| Formula | Symmetry | System | Theory | Result | experimental value |
|---|---|---|---|---|---|
| Zr<sub>3</sub>Ni<sub>4</sub>As<sub>2</sub>Sb<sub>2</sub> | I-42m | - | HSE06 hybrid DFT | mean atomic volume 18.5 Å3/atom | - |
| TiCo<sub>2</sub>Si | - | (110) slab, about 8 Å thick, with Ni for the outermost Co | r2SCAN meta-GGA | average DOS within approximately ±0.2 eV of the Fermi level 0.341 states/eV per atom; spin polarisation of the electronic states near the Fermi level 62.02 % | - |
| Cs4AcY3Te8 | C2/m | - | DFT (PBEsol) | mean atomic volume 39.4 Å3/atom | - |
| TiV<sub>2</sub>NbO<sub>8</sub> | Cmm2 | W substituting for Nb, 1 in 4 | DFT (PBEsol) | substitutional energy 1.91 eV | - |
| rock-salt ZrN | Fm-3m | - | r²SCAN+D3(BJ)-ATM | mean atomic volume 12.0 Å3/atom | volume = 11.99 Å³/atom (diffraction) |
| RbSnCl3 | P21/m | - | HSE06 hybrid DFT | mean atomic volume 35.3 Å3/atom | - |
| Cd<sub>2</sub>HgTe<sub>3</sub> | Cmc2<sub>1</sub> | - | HSE06 hybrid DFT | calculated bandgap 1.01 eV | - |
| Hf2CN | P4/nmm | (100) surface, 8.0 Å film | r²SCAN+SOC | average DOS within approximately ±0.2 eV of the Fermi level 0.372 states/eV per atom | - |
| MgHf<sub>2</sub>S<sub>4</sub> (001) | C2/m | 11.0 Å film | HSE06 hybrid DFT | E<sub>vac</sub> − E<sub>F</sub> 4.77 eV | - |
| pyrite-type ZnO<sub>2</sub> | - | - | SevenNet-l3i5 (machine-learned potential) | mean atomic volume 10.1 Å3/atom | - |
| NaAlSe<sub>2</sub> (110) | I-42d | 4.7 Å film | HSE06 hybrid DFT | calculated minimum direct energy gap 3.816 eV | - |
| BaLa<sub>8</sub>Ir<sub>4</sub> | P-1 | neutral La self-interstitial, 26-atom cell | r2SCAN meta-GGA | average DOS within approximately ±0.4 eV of the Fermi level 0.962 states/eV per atom | - |